Compound & Space group & System & Functional & Remark & Result & measured \\
\hline
BaSnO2S & P4/mmm & pressure: 1.5 GPa & DFT (PBE) & - & calculated E_gap 0.00 eV & - \\
GeSi2N4 & Pm & pressure: 5 GPa & DFT (PBE) & - & longest Si bond length in the first coordination shell 1.771 Å; volumetric change -2.230 % & - \\
Sn2InNbO6 & Amm2 & - & DFT (PBE) & - & hole eff. mass (directional harmonic avg.) 0.658 m0 & - \\
BaTiO3 & Amm2 & at 6 GPa & DFT (PBE) & - & lowest ω_opt(Γ) (< 0 if imaginary) -82.81 cm⁻¹; average high-frequency dielectric constant 6.047; direction-averaged n(0) 2.459 & BaTiO3 (P4mm) at ambient pressure: electronic permittivity 5.76 (square of refractive index); BaTiO3 (orthorhombic, Amm2) at ambient pressure: refractive index 2.395 (at 589 nm, least principal value) \\
NaLiFe2F6 & Amm2 & +1% uniaxial strain along [100] & DFT (PBEsol) & - & longest F bond length in the first coordination shell 2.262 Å; average Poisson strain -0.306 % & - \\
TlGaBi2 & P4/mmm & - & DFT (PBE) & doubtful: it includes the strain energy of another functional's geometry & E_f 0.08 eV/atom & - \\
WCr3O12 & Pm & under biaxial strain of +3% in the (001) plane, other dimensions fixed & DFT (PBEsol) & - & calculated direct gap Eg,dir 1.260 eV & - \\
LaVO3 & Pm-3m & pressure: 2 GPa & DFT (PBE) & doubtful & spin polarization around the Fermi energy 86.08 % & - \\
InTe & P63/mmc & -1.2% biaxial strain in the (0001) plane & PBEsol+D3(BJ) & - & mean atomic volume 32.7 Å3/atom & unstrained InTe (Fm-3m): volume 29.22 Å³/atom (diffraction) \\
Cd2SeTe & R-3m & sheared by +1.5% between the [1-100] and [0001] axes & DFT (r2SCAN) & - & avg. NN distance rNN 2.894 Å; smallest first-neighbour distance of selenium 2.861 Å; longest Se bond length in the first coordination shell 2.892 Å & - \\
orthorhombic PdS2 & - & - & optB88-vdW & doubtful & electronic DOS in a window of about ±0.4 eV centered on the Fermi energy 0.172 states/eV per atom & - \\
VW3CN3 & P3m1 & sheared by +2.25% between the [11-20] and [1-100] axes & PET-MAD-S 1.6 (machine-learned potential) & - & strain energy per atom 2.386 meV atom⁻¹; shear stress component 3.677 GPa & - \\